Compound; Symmetry; Case; Method; Calculated band gap [eV]; experiment
anatase-type ZrO2; I41/amd; (110) surface, 7.1 Å film; GGA-PBEsol; 3.2; bulk ZrO2 (P21/c): band gap 5.5 eV
ZnLi₂SiS₄; I4̄, tetragonal; -; HISS; 4.9; ZnLi2SiS4 (orthorhombic): band gap 3.9 eV
MoRuGe; P-6m2; (11-20) surface, 8.4 Å film; PBEsol+DMFT; 0.0; -
NbPd; C2/m; (100) surface, 13.6 Å film; HSE; 0.0; -